First-principles data

Calculations on Pb3Bi24HfTe12Se12S4 [Cm] with r²SCAN yield a formation energy of -0.4 eV per atom.
Calculations on α-SnO with r²SCAN yield an atomic volume of 18 A^3/atom. In experiments on it, the volume is 17.48 Å³/atom (diffraction).
Calculations on the (10-1) surface of Mg2TlSn2As5 [P1] with r²SCAN (remark: may be polar) yield a surface energy σ of 0.7 J/m².
With r²SCAN, we obtain for Pt15MoS16 [I-4] a G of 51 GPa and a Young's modulus E of 137 GPa.
Calculations on InTe [R-3m] with r2SCAN+rVV10 yield a G of 13 GPa and a Young's modulus E of 33 GPa.
With r2SCAN+rVV10, we obtain for the (0001) facet of LiPtBi [P6_3/mmc] a surface energy σ of 0.7 J/m².
With r²SCAN, we obtain for RbPt3In5Ga [Pmmn] a density ρ of 8.78 g/cm3, an energy relative to competing phases of 55 meV/atom, an energy of cohesion of 3.76 eV per atom and a density of states at the Fermi level of 0.37 per eV per atom.
Calculations on the (001) facet of Fe2Au [I4/mmm] (slab: large) with learned potential, on a structure that it relaxed and DFT didn't yield an E_ads(F) from an ML potential on its own relaxed geometry without DFT relaxation of 0.79 eV.
Calculations on Ti2FeCo3 [R-3m] with r²SCAN yield a bulk modulus K of 164 GPa.
Calculations on MgZn3BeSe5 [P3m1] with HSE yield a theoretical lowest direct bandgap of 2.61 eV.
Calculations on the (11-20) facet of ZnHfN2 [P3m1] (atoms: as cut, against: water) with band alignment in G0W0 (on r2SCAN's bands) yield a height of the G0W0 conduction band minimum above the proton reduction level at pH 7 of 1.95 eV, an OER overpotential χ(O₂) supplied by the G₀W₀ valence band edge at pH 7 of 0.21 eV and a minimum band-edge margin for straddling the water redox potentials at neutral pH at the G₀W₀ level of 0.21 eV.
Calculations on Ca3BiBO3 [P6_3/mmc] with HSE06 with spin-orbit coupling yield a theoretical electronic band gap of 2.1 eV.
Calculations on the (100) facet of Cs2S [I4/mcm] with r2SCAN+rVV10 yield a surface energy σ of 0.2 J/m².
With r2SCAN+rVV10, we obtain for Y2Se3 [Pnma] a G of 34 GPa and a Young's modulus E of 89 GPa.
With r²SCAN, we obtain for Zr7O2N6 [P6_3/mmc] a magnetic moment per atom of 0.0 μ_B/atom.
Calculations on La2MgAl2O7 [P-42_1m] with an estimate of Ce³⁺'s light (r2SCAN+U ΔSCF and a learned potential's force constants, scaled to measurement) yield a predicted energy of the 5d–4f luminescence of Ce³⁺ of 3.10 eV.
Calculations on SrCuAl3 [I4mm] with r²SCAN yield a bulk modulus K of 67 GPa.
With r2SCAN+U, we obtain for CaMnTeO6 [P312] a formation energy of -2.1 eV per atom.
Calculations on Pr3CBr5 [C2/m] with r2SCANh yield a density ρ of 4.96 g/cm3 and an energy relative to competing phases of 17 meV/atom.
Calculations on BaZr2RuS [P4/nmm] with a learned potential, on a structure that the potential relaxed and DFT didn't yield a volume after relaxation with a machine-learning interatomic potential instead of DFT of 25.49 A^3/atom, a MLIP formation energy (MLIP-relaxed structure, no DFT relaxation) of -0.906 eV per atom and a ML-potential decomposition energy (negative if stable, structure relaxed by the potential and not by DFT) of 360 meV/atom.
With r²SCAN, we obtain for Mo11TcGe12Si12 [Amm2] a density ρ of 7.70 g/cm3, an energy relative to competing phases of 67 meV/atom, an energy of cohesion of 5.00 eV per atom and a density of states at the Fermi level of 0.15 per eV per atom.
With r²SCAN, we obtain for the (21-32) facet of Hf3Ta2Si3N [P6_3/mcm] a surface energy σ of 2.5 J/m².
Calculations on Cs3Sc7Zr3S15 [Cm] with r²SCAN yield a formation energy of -2.0 eV per atom.
Calculations on MgTiN2 [R-3m] with r²SCAN yield a magnetic moment per atom of 0.0 μ_B/atom.